DFT results

Task: estimate the r2SCAN meta-GGA result for BaPtV2O8 [P-3, No. 147] (at a temperature of 300 K).
Answer: lattice thermal conductivity (a) 2.5 W/(m K), lattice thermal conductivity (b) 2.5 W/(m K) and lattice thermal conductivity (c) 2.0 W/(m K)

Task: estimate the HSE06+SOC result for p-type conduction in Ag2HgSnTeS3 [Cm, No. 8].
Answer: Seebeck coefficient at 600 K (doping 1e+18 per cm³) 647 μV/K, Seebeck coefficient at 600 K (doping 1e+19 per cm³) 463 μV/K, Seebeck coefficient at 600 K (doping 1e+20 per cm³) 268 μV/K and Seebeck coefficient at 600 K (doping 1e+21 per cm³) 95 μV/K

Task: estimate the r2SCAN and r2SCAN+rVV10 result for SnSe [P21/m, No. 11].
Answer: electronic permittivity 17.4, ionic permittivity 35.1, refractive index 4.17, birefringence 0.580, reflectance below the gap 0.376 and electronic polarisability 10.8 Å³ per formula unit
In experiments on SnSe (Pnma), the electronic permittivity is 18 (single crystal, along b, 295 K, far-infrared reflectance). In experiments on SnSe (orthorhombic distorted rock salt, Pnma), the refractive index is 3.9 (300 K).

Q: What does r2SCAN+SOC give for holes in Ca2Nb2O7 [Cmc21]?
A: The Seebeck coefficient at 300 K (doping 1e+18 per cm³) is 681 μV/K, the Seebeck coefficient at 300 K (doping 1e+19 per cm³) is 483 μV/K, the Seebeck coefficient at 300 K (doping 1e+20 per cm³) is 286 μV/K and the Seebeck coefficient at 300 K (doping 1e+21 per cm³) is 94 μV/K.

Task: estimate the r2SCAN meta-GGA result for alabandite (MnS).
Answer: mean phonon frequency (Mn) 130 cm-1 and mean phonon frequency (S) 219 cm-1

Task: estimate the r2SCAN+SOC result for HfAuGa [P-6m2, No. 187] (remark: The undoped crystal's own electrons and holes change the coefficient by 10 μV/K or more up to 10²¹ per cm³ at 300 K, up to 10²¹ at 600 K and up to 10²¹ at 900 K, and the second set's often at heavier doping and lower temperature too. Those values, of which some even have their sign reversed, hang on the overlap, and on giving electrons and holes the same relaxation time. HSE06 gives these bands no gap).
Answer: undoped carriers of each sign (300 K) 1e+21 per cm³, undoped carriers of each sign (600 K) 1.1e+21 per cm³ and undoped carriers of each sign (900 K) 1.2e+21 per cm³

Q: What does r2SCAN meta-GGA give for ScF3 [P6/mmm, No. 191]?
A: The mean on site force constant (Sc) is 319 N/m and the mean on site force constant (F) is 115 N/m.

Q: What does r2SCAN meta-GGA give for MgZnGeO4 [P4122, No. 91] (at a temperature of 300 K)?
A: The lattice thermal conductivity (a) is 12 W/(m K), the lattice thermal conductivity (b) is 12 W/(m K) and the lattice thermal conductivity (c) is 13 W/(m K).

Task: estimate the r2SCAN meta-GGA result for Mg2InPN4 [Pmn21, No. 31] (at a temperature of 600 K).
Answer: frequency below which heat is carried (50%) 63 cm-1 and frequency below which heat is carried (90%) 237 cm-1

Q: What does HSE06 hybrid DFT give for SrLaMgNbO6 [I-4, No. 82]?
A: The electronic permittivity is 4.16, the refractive index is 2.04, the birefringence is 0.040, the reflectance below the gap is 0.117 and the electronic polarisability is 15.4 Å³ per formula unit.

Task: estimate the r2SCAN+U result for Sr3ScCrO6 [R-3c] (at 600 K).
Answer: lattice thermal conductivity (a) 2.8 W/(m K), lattice thermal conductivity (b) 2.8 W/(m K) and lattice thermal conductivity (c) 6.8 W/(m K)

Q: What does HSE06 hybrid DFT give for BaZn2Si2O7 [Cmcm, No. 63]?
A: The electronic permittivity is 2.77, the refractive index is 1.67, the birefringence is 0.044, the reflectance below the gap is 0.062 and the electronic polarisability is 14.9 Å³ per formula unit.